First-principles data

When AgZr2 (I4/mmm) is measured, the volume is 21.08 Å³/atom (diffraction). Within PET-OMat-S (machine-learned potential), intermetallic AgZr2 in I4/mmm, No. 139 is found to have a volume of 21.5 Å³ per atom.
the zirconium hafnium oxide ZrHfO4 in P2_1, No. 4 was studied in r2SCANh, where its theoretical smallest direct gap equals 5.188 eV.
lithium manganese phosphate in Fdd2, No. 43 was studied in MACE-MPA-0 (machine-learned potential) (remark: not the ground state), where its energy relative to the Pnma structure equals 42.30 meV/atom.
the cadmium zinc antimonide CdZn5Sb4 in P-42m, No. 111 was studied in PBEsol, where its density of states within about 0.2 eV of the Fermi level equals 0.228 states/eV per atom.
Within LDA, the tantalum germanide Ta3Ge in Pm-3m, No. 221 is found to have a density of states within about 0.2 eV of the Fermi level of 0.860 states/eV per atom.
CaCo2Si4O12 in C2, No. 5 was studied in optB88-vdW, where its magnetic moment equals 0.42 μB per atom.
kappa-alumina (+2.4% biaxial strain in the (010) plane, other dimensions held) was studied in PBE (remark: doubtful), where its hole mass (harmonic mean over directions) equals 2.959 m_e.
MoSi2-type AlAu2 in I4/mmm was studied in MACE-MPA-0 (machine-learned potential) (remark: without LO-TO splitting), where its highest zone-center phonon equals 173 cm⁻¹.
Within PBEsol, MnCuTe2 in P4/mmm is found to have a volume of 20.9 Å³ per atom.
Within PET-OMat-S (machine-learned potential), Ti3C2Ge MAX phase is found to have a volume of 12.4 Å³ per atom.
Within MACE-MPA-0 (machine-learned potential), Cd3BiPAs2 in P-6m2, No. 187 is found to have an elastic constant C44 of 1.98 GPa and a Poisson's ratio (Hill average) of 0.420.
wurtzite mercury telluride (+1.2% biaxial strain in the (11-20) plane) was studied in BLYP, where its energy relative to the unstrained cell equals 1.718 meV/atom and its mean in-plane stress, positive in tension equals 0.586 GPa.
Within PBEsol, AgPbSi in P63/mmc is found to have a formation energy of 0.44 eV per atom.
Within MACE-MPA-0 (machine-learned potential), the strontium zinc tantalum oxide SrZnTaO4 in I4mm, No. 107 (remark: without LO-TO splitting) is found to have a highest zone-center phonon of 636 cm⁻¹.
Within r2SCAN, the cadmium mercury telluride CdHgTe2 in P3m1, No. 156 (-3% uniaxial strain along [11-20]) is found to have a lattice constant a of 4.655 Å, a lattice constant c of 7.649 Å, a density of 6.726 g/cm³, a mean distance to the nearest neighbour of 2.829 Å, a shortest distance from Hg to its first shell of neighbours of 2.833 Å and a longest distance from Hg to its first shell of neighbours of 2.846 Å.
Cd2Hg2SeTe3 in Cm, No. 8 (+2.25% shear strain between [100] and [010]) was studied in Stillinger-Weber (force field), where its energy relative to the unstrained cell equals 0.898 meV/atom and its shear stress equals 0.397 GPa.
An atomically thin sheet of silver bismuth chloride AgBiCl4 (on the lattice of NaBiCl4) was studied in HSEsol, where its theoretical smallest direct gap equals 2.796 eV.
Within Stillinger-Weber (force field), the cadmium mercury selenide Cd4HgSe5 in P3m1, No. 156 (P3m1 order with 10% unlike pairs) is found to have a volume of 27.8 Å³ per atom.
Within LAK, intermetallic NiCu in P-6m2, No. 187 (remark: doubtful: it includes the strain energy of another functional's geometry) is found to have a formation energy of 0.13 eV per atom.
Within HSE06@PBE, GeAl2HfO6 in P4/mmm is found to have a theoretical band gap of 3.54 eV.
Within PBE+D3(BJ), TiSnS2Se2 in P3m1, No. 156 is found to have a formation energy of -0.80 eV per atom.
Within SevenNet-l3i5 (machine-learned potential), PbCdSeTe in Amm2 is found to have a lowest optical phonon at the zone centre (negative if imaginary) of -81.78 cm⁻¹.
the lithium tin tungsten oxide Li2SnWO6 in R3, No. 146 was studied in HSEsol, where its theoretical smallest direct gap equals 4.142 eV.
An atomically thin sheet of Bi2Sb2SeTe5 was studied in PBE, where its theoretical band gap equals 0.81 eV.
Within vdW-DF, ScAu2 in I4/mmm is found to have a volume of 19.4 Å³ per atom.
intermetallic Nb2WMo in Pmm2, No. 25 (at 16 GPa) was studied in PBE, where its volume equals 15.9 Å³ per atom.
Co4GePt in P-6m2, No. 187 was studied in PBE, where its volume equals 12.5 Å³ per atom.
the lithium gold antimonide LiAu2Sb2 in I4/mmm, No. 139 (at 2 GPa) was studied in r2SCAN (remark: doubtful: it relaxed to a cell whose proportions differ from the given one's by over 8%), where its volume equals 24.1 Å³ per atom.
Within LDA, CdZnSeTe in P3m1, No. 156 (+2.25% biaxial strain in the (11-20) plane) is found to have a volume of 28.2 Å³ per atom.
Within PBEsol, Bh CoPt in P-6m2 (at 2 GPa) is found to have a change in volume of -0.774 %.
As measured, unstrained GeTe (R3m) has an optical gap of 0.8 eV (crystalline, approximate absorption edge, probably Burstein-shifted above the true gap). α-GeTe in R3m (+2.4% uniaxial strain along [0001]) was studied in PBE, where its theoretical band gap equals 0.39 eV.
the barium calcium titanium oxide BaCaTi2O6 in Pmm2, No. 25 (+4.5% uniaxial strain along [010]) was studied in r2SCAN, where its theoretical band gap equals 2.27 eV.